Simulation summary

According to r2SCAN meta-GGA, SrCaNi2O4 in I4/mmm (no spin) has a mean atomic volume of 12 A^3/atom.

According to r2SCAN meta-GGA, orthorhombic Be2F8Sn in #55 has a first-step weight loss due to F2 release of 6.6 %.

At the r2SCAN+DMFT at 600 K level, tetragonal GeO6V2 in #136 (double counting: following, bands: r2scan, kelvin: 600) shows a magnetic-ion character at the poorer band edge in DMFT, set to 0 if gapless or if a wide band determines the gap of 87 %.

At the HSE06 hybrid DFT level, TbMnO3 in Pnma (remark: 4f levels left out) shows a theoretical minimum direct band gap of 2.90 eV. As measured, it has a smallest direct gap of 1.7 eV (single crystal, 295 K, ellipsometry).

At the r2SCAN, by a search for non-collinear orders level, hexagonal Mn3Si in #194 shows a total magnetic moment allowing for noncollinear order of 0.00 μB per formula unit.

According to r2SCAN meta-GGA, monoclinic B2BeC4 in #8 has a theoretical density of 2.30 g/cc, a ΔE vs. competing phases of 106 meV atom⁻¹ and a cohesive energy per atom of 6.67 eV per atom.

According to HSE06+D3, triclinic Cl6PtW in #2 has a formation energy from the elements of -0.8 eV per atom.

At the r2SCAN meta-GGA level, monoclinic Cr2O7W(110) surface in #8 (remark: perhaps lowered by a distortion) shows an E_surf of 0.2 J/m².

At the r2SCAN meta-GGA level, rhombohedral BaBiF7Sn in #148 shows a formation energy from the elements of -3.0 eV per atom.

At the r2SCAN meta-GGA level, orthorhombic AsSSc(130) surface in #63 shows a WF of 4.8 eV.

At the r2SCAN+rVV10 level, Cu5InSe4 in P-4 shows a net magnetization of 0.0 Bohr magnetons per atom.

According to r2SCAN meta-GGA, trigonal Ga2Mg3O4 in #164 has a formation energy from the elements of -2.3 eV per atom.

At the r2SCAN+rVV10 level, spinel MgSc2Se4 in #227 shows a theoretical density of 4.14 g/cc and a cohesive energy per atom of 4.84 eV per atom.

At the r2SCAN meta-GGA level, cubic AlGaSc2 in #225 shows a net magnetization of 0.0 Bohr magnetons per atom.

At the r2SCAN meta-GGA level, tetragonal CdFe3Ir in #123 shows a theoretical E_gap of 0.0 eV.

According to HSE06 hybrid DFT, tetragonal BaO2 in #139 has a theoretical minimum direct band gap of 3.82 eV.